Relaxed structures from a DFT study of Ni on In's site in InSb (F-43m)

They can include metastable forms and reference structures, such as a clean host or a free molecule. Learned potentials proposed many of the starting structures, and made any amorphous part.

A periodic cell (In26NiSb27, charge -1, net moment 2 μB), relaxed in r2SCAN+rVV10 with forces of up to 0.22 eV/Å left:
54
Lattice="9.7811 0 -9.7811 0 9.7811 -9.7811 9.7811 9.7811 0" pbc="T T T"
In 12.985 12.97 -19.519
In 16.351 16.369 -19.506
Sb 11.245 11.194 -18.096
Sb 18.1 18.123 -18.11
Sb 14.661 14.663 -17.951
In 9.828 12.971 -16.355
In 19.511 16.374 -16.35
In 13.005 9.835 -16.338
In 16.29 13.055 -16.294
In 13.046 16.287 -16.298
In 16.351 19.545 -16.347
Sb 11.412 8.152 -14.684
Sb 8.147 11.416 -14.673
Sb 14.669 11.402 -14.675
Sb 11.395 14.661 -14.68
Sb 17.949 14.659 -14.664
Sb 14.671 17.932 -14.671
In 13.05 13.053 -13.051
In 13.036 6.533 -13.029
In 9.782 9.781 -13.045
In 16.333 9.836 -13.01
In 19.525 12.966 -12.981
In 16.297 16.284 -13.043
In 9.843 16.366 -12.993
In 12.996 19.545 -12.992
Sb 11.408 4.859 -11.409
Sb 8.15 8.142 -11.413
Sb 14.685 8.153 -11.41
Sb 4.89 11.414 -11.414
Sb 11.411 11.418 -11.413
Sb 8.159 14.71 -11.404
Sb 14.679 14.658 -11.39
Sb 18.094 11.18 -11.249
Sb 11.235 18.121 -11.243
Ni 9.787 0.018 -9.777
In 9.781 6.502 -9.781
In 6.519 9.781 -9.779
In 13.044 9.779 -9.783
In 16.363 12.964 -9.813
In 9.78 13.058 -9.78
In 12.992 16.373 -9.826
Sb 8.155 4.859 -8.152
Sb 11.409 8.143 -8.151
Sb 11.403 14.705 -8.156
Sb 4.881 8.153 -8.149
Sb 8.149 11.417 -8.148
Sb 14.669 11.411 -8.145
In 3.253 3.289 -6.525
In 6.534 6.532 -6.525
In 9.778 9.778 -6.515
Sb 4.892 4.902 -4.888
Sb 8.152 8.151 -4.873
Sb 11.415 11.412 -4.89
In 6.534 3.289 -3.246

A periodic cell (In26NiSb27, charge +1), relaxed in r2SCAN+rVV10:
54
Lattice="9.7811 0 -9.7811 0 9.7811 -9.7811 9.7811 9.7811 0" pbc="T T T"
Sb 11.243 11.122 -18.095
Sb 18.105 18.158 -18.117
Sb 14.677 14.665 -17.945
In 9.759 6.618 -16.342
In 13.035 9.835 -16.309
In 9.82 12.97 -16.336
In 16.306 13.057 -16.305
In 13.044 16.288 -16.301
Sb 11.419 8.16 -14.668
Sb 8.15 11.405 -14.658
Sb 14.673 11.423 -14.668
Sb 11.4 14.664 -14.668
Sb 17.948 14.661 -14.672
Sb 14.672 17.913 -14.67
In 13.032 6.517 -13.029
In 9.781 9.78 -13.026
In 16.302 9.813 -13.043
In 13.038 13.057 -13.035
In 16.303 16.287 -13.038
Sb 11.4 4.831 -11.394
Sb 8.153 8.129 -11.411
Sb 14.664 8.152 -11.414
Sb 4.907 11.404 -11.408
Sb 11.406 11.417 -11.409
Sb 8.163 14.715 -11.4
Sb 14.67 14.662 -11.393
Sb 18.085 11.103 -11.26
Sb 11.225 18.16 -11.238
Ni 9.78 0.03 -9.781
In 9.782 6.502 -9.781
In 3.215 6.62 -9.793
In 16.348 6.612 -9.754
In 6.542 9.78 -9.78
In 13.02 9.775 -9.786
In 16.344 12.963 -9.796
In 9.778 13.061 -9.784
In 3.226 12.969 -9.743
Sb 8.167 4.831 -8.164
Sb 11.408 8.126 -8.151
Sb 8.155 11.418 -8.152
Sb 14.648 11.398 -8.152
Sb 11.395 14.71 -8.164
Sb 4.899 8.161 -8.143
In 6.547 0.02 -6.545
In 3.25 3.31 -6.529
In 6.535 6.517 -6.529
In 9.777 9.775 -6.537
Sb 4.891 4.894 -4.891
Sb 8.147 8.149 -4.893
Sb 11.41 11.401 -4.909
In 3.238 0.022 -3.232
In 6.535 3.308 -3.246
In 9.818 6.61 -3.218
In 9.76 12.965 -3.216

A periodic cell (In26NiSb27, charge +1, net moment 4 μB), relaxed in r2SCAN+rVV10 with forces of up to 0.15 eV/Å left:
54
Lattice="9.7811 0 -9.7811 0 9.7811 -9.7811 9.7811 9.7811 0" pbc="T T T"
In 16.329 16.343 -19.533
Sb 11.204 11.227 -18.147
Sb 18.066 18.078 -18.07
Sb 14.655 14.641 -17.948
In 12.978 9.85 -16.368
In 9.792 12.99 -16.36
In 6.551 9.779 -16.329
In 16.299 13.057 -16.295
In 13.043 16.286 -16.298
In 19.539 16.345 -16.33
Sb 11.41 8.162 -14.688
Sb 8.149 11.411 -14.671
Sb 14.669 11.393 -14.674
Sb 11.395 14.643 -14.685
Sb 17.945 14.65 -14.662
Sb 14.67 17.921 -14.673
In 9.774 3.214 -12.988
In 13.045 6.548 -13.043
In 3.235 9.779 -13.009
In 9.778 9.79 -13.042
In 16.363 9.85 -12.975
In 13.046 13.056 -13.044
In 9.817 16.346 -13.005
In 16.3 16.288 -13.045
Sb 11.412 4.894 -11.417
Sb 8.146 8.135 -11.416
Sb 14.685 8.159 -11.408
Sb 4.898 11.412 -11.416
Sb 11.409 11.403 -11.41
Sb 14.683 14.648 -11.399
Sb 8.161 14.688 -11.402
Sb 11.285 18.077 -11.266
Sb 18.126 11.247 -11.209
In 6.569 3.215 -9.777
In 12.985 3.211 -9.779
In 9.778 6.521 -9.782
In 3.24 6.561 -9.797
In 6.524 9.792 -9.784
In 13.039 9.79 -9.774
In 9.783 13.059 -9.778
Ni 9.771 19.486 -9.791
Sb 4.881 8.163 -8.15
Sb 8.153 11.404 -8.15
Sb 11.406 14.687 -8.155
Sb 8.147 4.893 -8.145
Sb 11.412 8.131 -8.147
Sb 14.664 11.408 -8.144
In 3.258 3.289 -6.518
In 6.523 6.549 -6.511
In 9.785 9.79 -6.516
Sb 4.893 4.904 -4.888
Sb 8.157 8.158 -4.868
Sb 11.415 11.409 -4.891
In 6.531 3.292 -3.254

A periodic cell (In26NiSb27, charge -3), relaxed in r2SCAN+rVV10 with forces of up to 0.17 eV/Å left:
54
Lattice="9.7811 0 -9.7811 0 9.7811 -9.7811 9.7811 9.7811 0" pbc="T T T"
In 12.943 12.944 -19.486
In 16.377 16.392 -19.421
Sb 11.145 11.165 -18.207
Sb 18.115 18.183 -18.086
Sb 14.65 14.646 -17.966
In 12.94 9.893 -16.406
In 9.874 12.942 -16.401
In 19.446 16.372 -16.362
In 16.266 13.055 -16.264
In 13.041 16.258 -16.3
In 16.347 19.501 -16.33
Sb 11.402 8.162 -14.722
Sb 14.67 11.349 -14.67
Sb 8.142 11.447 -14.691
Sb 11.375 14.653 -14.686
Sb 14.679 17.899 -14.67
Sb 17.969 14.639 -14.642
In 9.781 9.792 -13.07
In 13.074 13.054 -13.075
In 13.044 6.594 -13.019
In 6.562 13.098 -13.007
In 16.307 16.256 -13.035
In 9.922 16.4 -12.954
In 13.021 19.497 -12.997
In 16.418 9.917 -12.923
In 19.499 12.944 -12.93
Sb 11.431 4.881 -11.421
Sb 8.151 8.152 -11.41
Sb 14.737 8.178 -11.387
Sb 4.88 11.446 -11.426
Sb 11.418 11.426 -11.415
Sb 14.702 14.635 -11.374
Sb 8.176 14.768 -11.385
Sb 11.27 18.185 -11.218
Sb 18.213 11.179 -11.123
In 12.99 16.367 -9.891
In 9.781 6.489 -9.775
In 6.496 9.794 -9.778
In 13.075 9.799 -9.77
In 16.414 12.946 -9.835
In 9.787 13.079 -9.772
Ni 9.787 19.457 -9.776
Sb 4.847 8.162 -8.156
Sb 11.41 14.747 -8.151
Sb 8.144 4.878 -8.12
Sb 11.414 8.154 -8.148
Sb 8.147 11.427 -8.138
Sb 14.699 11.441 -8.123
In 3.252 3.305 -6.524
In 6.543 6.59 -6.51
In 9.794 9.797 -6.485
Sb 4.9 4.939 -4.876
Sb 11.439 11.438 -4.856
Sb 8.175 8.178 -4.821

A periodic cell (In26NiSb27, charge -2, net moment 1 μB), relaxed in r2SCAN+rVV10 with forces of up to 0.15 eV/Å left:
54
Lattice="9.7811 0 -9.7811 0 9.7811 -9.7811 9.7811 9.7811 0" pbc="T T T"
In 12.969 12.975 -19.488
In 16.367 16.365 -19.477
Sb 11.197 11.201 -18.144
Sb 18.139 18.11 -18.122
Sb 14.662 14.664 -17.945
In 12.965 9.868 -16.375
In 9.857 12.977 -16.371
In 19.489 16.358 -16.353
In 16.38 19.532 -16.369
In 16.279 13.051 -16.274
In 13.057 16.294 -16.288
Sb 11.412 8.151 -14.702
Sb 8.159 11.423 -14.684
Sb 14.672 11.367 -14.671
Sb 11.402 14.664 -14.68
Sb 17.946 14.664 -14.656
Sb 14.675 17.958 -14.667
In 9.791 9.779 -13.054
In 13.071 13.051 -13.062
In 13.044 6.558 -13.026
In 16.386 9.88 -12.958
In 19.503 12.984 -12.963
In 6.536 13.059 -13.025
In 16.295 16.295 -13.046
In 9.87 16.363 -12.976
In 12.974 19.532 -12.962
Sb 11.426 4.872 -11.415
Sb 8.155 8.148 -11.407
Sb 14.715 8.159 -11.403
Sb 4.878 11.421 -11.402
Sb 11.419 11.42 -11.415
Sb 8.159 14.709 -11.403
Sb 14.687 14.664 -11.392
Sb 18.153 11.215 -11.195
Sb 11.219 18.111 -11.204
In 9.784 6.493 -9.777
In 6.51 9.779 -9.77
In 13.059 9.78 -9.782
In 16.383 12.981 -9.838
In 9.785 13.061 -9.775
In 12.987 16.36 -9.848
Ni 9.78 19.546 -9.781
Sb 14.691 11.42 -8.151
Sb 8.148 4.871 -8.133
Sb 11.412 8.146 -8.148
Sb 4.861 8.153 -8.148
Sb 8.148 11.419 -8.14
Sb 11.414 14.702 -8.146
In 3.261 3.276 -6.52
In 6.535 6.557 -6.516
In 9.78 9.78 -6.498
Sb 4.897 4.907 -4.883
Sb 11.412 11.421 -4.869
Sb 8.16 8.156 -4.844

A periodic cell (In26NiSb27, net moment 1 μB), relaxed in r2SCAN+rVV10 with forces of up to 0.21 eV/Å left:
54
Lattice="9.7811 0 -9.7811 0 9.7811 -9.7811 9.7811 9.7811 0" pbc="T T T"
In 12.997 12.986 -19.503
In 16.361 16.382 -19.514
Sb 11.246 11.176 -18.093
Sb 18.125 18.122 -18.118
Sb 14.675 14.674 -17.939
In 9.749 6.599 -16.344
In 13.016 9.846 -16.327
In 9.844 12.988 -16.343
In 16.296 13.058 -16.292
In 13.051 16.303 -16.293
Sb 11.426 8.15 -14.676
Sb 8.164 11.412 -14.666
Sb 14.676 11.406 -14.665
Sb 11.407 14.672 -14.667
Sb 17.946 14.668 -14.666
Sb 14.675 17.942 -14.668
In 13.043 6.534 -13.023
In 9.791 9.776 -13.037
In 16.342 9.849 -13.004
In 19.523 12.985 -12.983
In 13.053 13.057 -13.043
In 16.297 16.299 -13.042
In 9.834 16.378 -12.988
Sb 11.415 4.846 -11.401
Sb 8.155 8.135 -11.408
Sb 14.691 8.155 -11.411
Sb 4.895 11.41 -11.398
Sb 11.413 11.417 -11.411
Sb 8.16 14.703 -11.404
Sb 14.676 14.668 -11.391
Sb 18.111 11.166 -11.234
Sb 11.221 18.12 -11.221
Ni 9.792 0.027 -9.771
In 9.782 6.497 -9.778
In 3.21 6.6 -9.806
In 6.527 9.776 -9.772
In 13.039 9.775 -9.787
In 16.361 12.983 -9.815
In 9.781 13.06 -9.78
Sb 11.408 8.136 -8.152
Sb 14.671 11.403 -8.156
Sb 11.408 14.693 -8.151
Sb 8.161 4.846 -8.145
Sb 4.886 8.151 -8.138
Sb 8.149 11.417 -8.147
In 6.579 0.015 -6.565
In 3.259 3.29 -6.521
In 6.538 6.533 -6.52
In 9.774 9.776 -6.522
Sb 4.893 4.893 -4.887
Sb 8.15 8.152 -4.871
Sb 11.404 11.406 -4.891
In 3.213 0.014 -3.204
In 6.533 3.293 -3.247

A periodic cell (In63NiSb64, charge -1, net moment 2 μB), relaxed in r2SCAN+rVV10:
128
Lattice="-13.0415 0 13.0415 0 13.0415 13.0415 -13.0415 13.0415 0" pbc="T T T"
In -9.796 6.548 3.246
In -6.514 3.262 3.251
Sb -4.89 4.896 4.89
Sb -8.153 8.161 4.888
Sb -11.406 11.415 4.866
Sb -14.668 14.671 4.873
In -9.792 3.262 6.528
In -3.25 3.263 6.513
In -6.521 6.533 6.521
In -9.792 9.793 6.513
In -19.56 13.039 6.522
In -13.034 13.038 6.498
Sb -14.664 11.415 8.146
Sb -8.148 11.41 8.148
Sb -11.412 14.671 8.144
Sb -8.152 4.896 8.152
Sb -11.407 8.145 8.152
Sb -4.887 8.16 8.154
Sb -17.929 14.679 8.154
Sb -14.673 17.942 8.155
In -6.529 3.262 9.791
In -9.797 6.502 9.796
In -13.044 9.774 9.78
In -6.514 9.793 9.791
In -16.299 13.038 9.782
In -9.776 13.046 9.777
In -13.033 16.309 9.779
In -16.285 19.59 9.797
Sb -11.417 4.844 11.418
Sb -14.666 8.139 11.416
Sb -8.153 8.145 11.408
Sb -17.934 11.414 11.417
Sb -11.409 11.411 11.409
Sb -4.868 11.415 11.407
Sb -21.209 14.669 11.414
Sb -14.67 14.68 11.411
Sb -8.144 14.672 11.414
Sb -17.927 17.942 11.41
Sb -11.415 17.948 11.417
Sb -14.665 21.237 11.416
Ni -13.043 0.064 13.039
In -13.042 6.486 13.041
In -16.302 9.773 13.04
In -9.781 9.774 13.044
In -19.581 13.037 13.047
In -13.041 13.042 13.042
In -6.501 13.037 13.036
In -16.302 16.309 13.048
In -9.778 16.309 13.037
In -13.04 19.599 13.043
In -22.891 16.214 13.088
In -19.566 19.561 13.052
In -16.231 22.91 13.087
Sb -24.591 14.452 14.534
Sb -14.478 24.645 14.488
Sb -14.663 4.843 14.667
Sb -17.93 8.144 14.677
Sb -11.415 8.137 14.667
Sb -21.216 11.416 14.677
Sb -14.673 11.41 14.675
Sb -8.148 11.414 14.667
Sb -17.937 14.672 14.67
Sb -11.41 14.68 14.673
Sb -4.874 14.668 14.673
Sb -21.217 17.9 14.661
Sb -14.666 17.948 14.669
Sb -8.154 17.943 14.675
Sb -17.907 21.221 14.657
Sb -11.414 21.237 14.67
In -26.033 16.216 16.235
In -13.09 22.905 16.237
In -16.228 26.053 16.232
In -16.285 6.501 16.287
In -19.569 9.793 16.291
In -13.038 9.774 16.302
In -16.304 13.046 16.307
In -9.781 13.04 16.303
In -22.853 13.091 16.272
In -19.566 16.304 16.307
In -13.047 16.309 16.306
In -22.821 19.549 16.302
In -16.3 19.578 16.304
In -19.555 22.824 16.301
Sb -14.674 8.145 17.931
Sb -17.934 11.41 17.935
Sb -11.416 11.414 17.936
Sb -21.195 14.668 17.929
Sb -14.668 14.671 17.941
Sb -8.15 14.678 17.934
Sb -24.461 17.902 17.908
Sb -17.925 17.936 17.93
Sb -11.409 17.943 17.93
Sb -21.191 21.192 17.931
Sb -14.657 21.218 17.913
Sb -17.904 24.463 17.909
In -16.291 9.793 19.57
In -19.562 13.049 19.562
In -13.046 13.037 19.584
In -22.816 16.305 19.559
In -16.302 16.305 19.571
In -26.071 19.561 19.559
In -19.56 19.56 19.564
In -13.054 19.56 19.567
In -22.822 22.823 19.568
In -16.3 22.82 19.56
Sb -14.676 11.414 21.216
Sb -17.927 14.667 21.197
Sb -11.41 14.668 21.211
Sb -21.193 17.936 21.201
Sb -14.657 17.902 21.22
Sb -24.466 21.22 21.217
Sb -17.928 21.188 21.197
Sb -21.215 24.462 21.22
In -19.552 16.305 22.823
In -16.3 19.544 22.825
In -22.82 19.577 22.825
In -19.566 22.82 22.825
In -16.272 13.091 22.852
In -13.087 16.216 22.889
In -26.033 22.91 22.892
In -22.893 26.052 22.896
Sb -17.902 17.901 24.47
Sb -21.211 21.218 24.469
Sb -14.534 14.462 24.587
Sb -24.636 24.644 24.647
In -16.233 16.213 26.04
In -22.888 22.905 26.038
In -19.556 19.56 26.072

A periodic cell (In63NiSb64, net moment 1 μB), relaxed in r2SCAN+rVV10:
128
Lattice="-13.0415 0 13.0415 0 13.0415 13.0415 -13.0415 13.0415 0" pbc="T T T"
In -9.789 6.538 3.253
Sb -4.888 4.879 4.89
Sb -8.148 8.146 4.895
Sb -11.397 11.411 4.877
Sb -14.657 14.668 4.879
In -6.519 0.01 6.522
In -13.047 6.53 6.521
In -6.519 6.521 6.523
In -16.299 9.791 6.514
In -9.784 9.786 6.521
In -13.028 13.036 6.509
In -6.517 13.043 6.524
In -16.291 16.303 6.518
Sb -11.407 14.674 8.147
Sb -8.152 4.88 8.154
Sb -11.407 8.142 8.159
Sb -4.889 8.146 8.153
Sb -14.663 11.411 8.152
Sb -8.147 11.407 8.155
Sb -17.926 14.667 8.159
Sb -14.667 17.934 8.155
In -9.794 6.498 9.795
In -19.571 9.792 9.786
In -13.04 9.778 9.787
In -6.513 9.786 9.79
In -16.294 13.038 9.789
In -9.777 13.048 9.78
In -19.567 16.302 9.793
In -13.032 16.308 9.783
In -16.292 19.577 9.791
Sb -11.42 4.839 11.423
Sb -14.667 8.139 11.416
Sb -8.156 8.141 11.411
Sb -17.931 11.41 11.42
Sb -11.406 11.411 11.413
Sb -4.871 11.414 11.405
Sb -21.206 14.664 11.426
Sb -14.667 14.677 11.415
Sb -8.144 14.675 11.412
Sb -17.929 17.934 11.416
Sb -11.412 17.946 11.415
Sb -14.67 21.219 11.411
Ni -13.046 0.099 13.038
In -19.563 6.53 13.036
In -13.042 6.493 13.043
In -16.296 9.778 13.043
In -9.782 9.776 13.045
In -13.039 13.044 13.044
In -6.507 13.037 13.032
In -9.78 16.31 13.036
In -19.556 19.572 13.048
In -13.039 19.596 13.044
In -19.573 13.035 13.055
In -22.885 16.224 13.096
In -16.299 16.308 13.05
In -16.218 22.918 13.074
Sb -24.579 14.447 14.549
Sb -14.453 24.648 14.476
Sb -14.661 4.838 14.664
Sb -17.924 8.142 14.676
Sb -11.414 8.138 14.669
Sb -21.206 11.412 14.686
Sb -14.67 11.411 14.677
Sb -8.149 11.412 14.667
Sb -17.935 14.675 14.675
Sb -11.412 14.679 14.671
Sb -4.871 14.664 14.661
Sb -21.211 17.913 14.666
Sb -14.669 17.946 14.672
Sb -8.15 17.936 14.671
Sb -17.9 21.23 14.658
Sb -11.408 21.222 14.676
In -26.026 16.227 16.243
In -13.076 22.908 16.235
In -16.214 26.071 16.221
In -16.288 6.498 16.29
In -19.564 9.786 16.299
In -13.038 9.776 16.301
In -6.508 9.793 16.3
In -16.303 13.048 16.306
In -9.786 13.04 16.297
In -22.836 13.094 16.29
In -19.562 16.314 16.308
In -13.047 16.31 16.304
In -6.514 16.301 16.29
In -22.815 19.563 16.308
In -16.298 19.587 16.302
Sb -14.673 8.141 17.927
Sb -17.929 11.407 17.935
Sb -11.416 11.412 17.935
Sb -21.183 14.678 17.941
Sb -14.672 14.675 17.939
Sb -8.154 14.669 17.929
Sb -24.456 17.914 17.915
Sb -17.926 17.946 17.93
Sb -11.412 17.937 17.933
Sb -21.187 21.203 17.935
Sb -14.657 21.226 17.912
Sb -17.897 24.471 17.902
In -13.034 6.53 19.567
In -16.294 9.786 19.568
In -9.781 9.791 19.573
In -13.05 13.038 19.576
In -22.815 16.315 19.564
In -16.304 16.314 19.568
In -9.792 16.303 19.568
In -19.56 19.572 19.565
Sb -14.679 11.412 21.211
Sb -17.933 14.675 21.191
Sb -11.421 14.667 21.211
Sb -21.193 17.947 21.201
Sb -14.664 17.918 21.212
Sb -24.465 21.228 21.222
Sb -17.932 21.204 21.194
Sb -21.223 24.47 21.226
In -16.282 13.093 22.841
In -19.556 16.313 22.822
In -22.822 19.587 22.828
In -16.306 19.561 22.819
In -13.097 16.232 22.88
In -26.047 22.915 22.901
In -22.906 26.07 22.908
Sb -17.911 17.916 24.462
Sb -21.215 21.227 24.469
Sb -14.542 14.465 24.577
Sb -24.653 24.648 24.669
In -16.241 16.229 26.028
In -22.894 22.911 26.052

A periodic cell (In63NiSb64, charge -1, net moment 2 μB), relaxed in r2SCAN+rVV10:
128
Lattice="-13.0415 0 13.0415 0 13.0415 13.0415 -13.0415 13.0415 0" pbc="T T T"
In -6.53 6.529 -0.002
In -9.784 6.527 3.257
Sb -4.889 4.889 4.889
Sb -8.149 8.154 4.89
Sb -11.407 11.402 4.886
Sb -14.671 14.669 4.872
In -13.043 6.527 6.514
In -6.521 6.521 6.519
In -9.787 9.777 6.527
In -13.043 13.041 6.506
In -6.521 13.037 6.52
In -16.293 16.298 6.514
Sb -14.671 11.411 8.148
Sb -17.929 14.673 8.15
Sb -11.415 14.673 8.147
Sb -8.151 4.888 8.151
Sb -11.41 8.14 8.161
Sb -4.889 8.154 8.15
Sb -8.149 11.406 8.162
Sb -14.671 17.938 8.153
In -9.792 6.496 9.798
In -3.253 6.535 9.787
In -13.046 9.779 9.784
In -6.512 9.78 9.797
In -16.3 13.041 9.783
In -9.782 13.05 9.785
In -19.564 16.298 9.786
In -13.036 16.31 9.783
Sb -11.418 4.85 11.418
Sb -14.666 8.142 11.417
Sb -8.154 8.144 11.414
Sb -17.933 11.412 11.412
Sb -11.411 11.411 11.414
Sb -4.868 11.415 11.418
Sb -21.205 14.672 11.411
Sb -14.669 14.678 11.412
Sb -8.146 14.673 11.418
Sb -17.929 17.938 11.411
Sb -11.411 17.945 11.414
Sb -14.67 21.215 11.415
In -13.041 6.493 13.045
In -16.301 9.778 13.039
In -9.78 9.78 13.049
In -19.577 13.039 13.041
In -13.041 13.045 13.045
In -6.504 13.044 13.047
In -16.3 16.309 13.046
In -9.78 16.311 13.039
In -13.038 19.586 13.044
In -22.892 16.215 13.09
In -19.555 19.568 13.052
In -16.214 22.909 13.085
Sb -24.618 14.442 14.497
Sb -14.445 24.63 14.502
Sb -14.667 4.849 14.665
Sb -17.922 8.139 14.672
Sb -11.412 8.14 14.67
Sb -21.194 11.399 14.676
Sb -14.667 11.407 14.673
Sb -8.144 11.413 14.674
Sb -17.934 14.67 14.667
Sb -11.407 14.678 14.672
Sb -4.866 14.67 14.671
Sb -21.212 17.909 14.657
Sb -14.668 17.943 14.67
Sb -8.149 17.934 14.676
Sb -17.9 21.231 14.656
Sb -11.403 21.207 14.676
In -22.871 13.06 16.248
In -26.032 16.21 16.223
In -13.071 22.879 16.246
In -16.221 26.036 16.225
In -16.284 6.497 16.29
In -19.553 9.777 16.296
In -13.032 9.778 16.306
In -16.297 13.047 16.301
In -9.78 13.041 16.304
In -19.565 16.306 16.3
In -13.043 16.309 16.302
In -6.511 16.294 16.295
In -22.819 19.551 16.306
In -16.299 19.583 16.298
In -19.549 22.825 16.308
Sb -14.668 8.143 17.93
Sb -17.919 11.405 17.934
Sb -11.406 11.411 17.94
Sb -21.209 14.662 17.913
Sb -14.663 14.672 17.934
Sb -8.15 14.674 17.934
Sb -24.469 17.907 17.908
Sb -17.93 17.943 17.924
Sb -11.406 17.932 17.935
Sb -21.193 21.196 17.934
Sb -14.659 21.218 17.913
Sb -17.906 24.471 17.908
In -16.283 9.782 19.573
In -13.037 13.042 19.58
In -22.822 16.308 19.556
In -16.302 16.31 19.559
In -9.789 16.291 19.576
In -26.071 19.568 19.569
In -19.561 19.568 19.565
In -22.817 22.824 19.579
In -16.305 22.825 19.553
In -19.562 26.078 19.563
Sb -14.666 11.419 21.222
Sb -17.927 14.676 21.198
Sb -11.415 14.667 21.223
Sb -21.201 17.943 21.193
Sb -14.668 17.932 21.192
Sb -24.47 21.232 21.227
Sb -17.93 21.2 21.194
Sb -21.215 24.471 21.219
In -19.565 16.312 22.823
In -22.826 19.585 22.824
In -16.303 19.561 22.821
In -19.571 22.826 22.821
In -16.264 13.089 22.868
In -13.097 16.26 22.863
In -26.042 22.908 22.916
In -22.892 26.038 22.907
Sb -17.941 17.943 24.453
Sb -21.204 21.211 24.461
Sb -14.569 14.574 24.591
Sb -24.601 24.613 24.684
Ni -13.092 13.102 26.013
In -16.287 16.277 26.03
In -22.861 22.866 26.049

A periodic cell (In26NiSb27, charge +1), relaxed in HSE06 with forces of up to 0.12 eV/Å left:
54
Lattice="9.7811 0 -9.7811 0 9.7811 -9.7811 9.7811 9.7811 0" pbc="T T T"
Sb 11.272 11.106 -18.064
Sb 18.091 18.171 -18.103
Sb 14.68 14.671 -17.947
In 9.77 6.62 -16.344
In 13.053 9.816 -16.29
In 9.818 12.971 -16.334
In 16.31 13.058 -16.307
In 13.04 16.288 -16.304
Sb 11.42 8.158 -14.66
Sb 8.155 11.406 -14.653
Sb 14.673 11.433 -14.669
Sb 11.396 14.67 -14.663
Sb 17.951 14.667 -14.675
Sb 14.672 17.905 -14.67
In 16.283 9.795 -13.061
In 13.031 6.51 -13.032
In 9.783 9.777 -13.024
In 13.035 13.058 -13.032
In 16.306 16.287 -13.034
Sb 11.401 4.829 -11.394
Sb 8.158 8.129 -11.407
Sb 14.656 8.15 -11.417
Sb 4.91 11.403 -11.404
Sb 11.403 11.419 -11.407
Sb 8.161 14.711 -11.403
Sb 14.667 14.667 -11.389
Sb 18.06 11.084 -11.288
Sb 11.237 18.172 -11.253
Ni 9.782 0.048 -9.779
In 9.781 6.497 -9.781
In 3.212 6.623 -9.782
In 16.348 6.615 -9.766
In 6.543 9.777 -9.778
In 13.018 9.773 -9.787
In 16.343 12.964 -9.79
In 9.777 13.061 -9.784
In 3.227 12.97 -9.747
Sb 8.168 4.83 -8.161
Sb 11.405 8.127 -8.155
Sb 8.156 11.418 -8.155
Sb 14.645 11.398 -8.155
Sb 11.397 14.707 -8.162
Sb 4.905 8.16 -8.142
In 6.536 0.039 -6.532
In 3.252 3.309 -6.527
In 6.532 6.51 -6.53
In 9.775 9.773 -6.539
Sb 4.891 4.892 -4.89
Sb 8.144 8.148 -4.903
Sb 11.408 11.4 -4.914
In 3.249 0.04 -3.244
In 6.533 3.306 -3.248
In 9.805 6.613 -3.219
In 9.765 12.966 -3.219

A periodic cell (In26NiSb27, charge +1, net moment 2 μB), relaxed in HSE06:
54
Lattice="9.7811 0 -9.7811 0 9.7811 -9.7811 9.7811 9.7811 0" pbc="T T T"
In 13.011 12.989 -19.501
In 16.351 16.382 -19.521
Sb 18.08 18.087 -18.084
Sb 11.346 11.241 -17.996
Sb 14.682 14.672 -17.951
In 19.522 16.384 -16.353
In 13.05 9.81 -16.294
In 9.843 12.99 -16.33
In 16.307 13.077 -16.302
In 13.052 16.307 -16.292
In 16.347 19.554 -16.346
Sb 11.417 8.131 -14.666
Sb 8.152 11.401 -14.673
Sb 14.672 11.415 -14.671
Sb 11.394 14.671 -14.661
Sb 17.953 14.673 -14.677
Sb 14.673 17.935 -14.67
In 13.019 6.506 -13.021
In 9.782 9.792 -13.041
In 16.293 9.807 -13.049
In 19.504 12.983 -13.006
In 13.042 13.076 -13.034
In 16.294 16.303 -13.047
In 9.826 16.382 -12.992
In 12.997 19.554 -12.995
Sb 11.404 4.819 -11.405
Sb 8.156 8.121 -11.406
Sb 14.664 8.128 -11.418
Sb 4.89 11.4 -11.409
Sb 11.406 11.405 -11.407
Sb 8.149 14.688 -11.415
Sb 14.664 14.672 -11.385
Sb 17.997 11.233 -11.346
Sb 11.262 18.086 -11.26
Ni 9.783 0.13 -9.781
In 9.781 6.492 -9.781
In 6.523 9.792 -9.779
In 13.039 9.791 -9.783
In 16.338 12.982 -9.836
In 9.781 13.081 -9.781
In 12.989 16.384 -9.815
Sb 8.158 4.819 -8.156
Sb 11.406 8.118 -8.156
Sb 8.155 11.405 -8.154
Sb 14.669 11.397 -8.152
Sb 4.897 8.132 -8.143
Sb 11.413 14.686 -8.146
In 3.253 3.28 -6.527
In 6.542 6.506 -6.541
In 9.78 9.791 -6.521
Sb 4.89 4.88 -4.89
Sb 8.145 8.128 -4.896
Sb 11.409 11.397 -4.89
In 6.529 3.281 -3.252
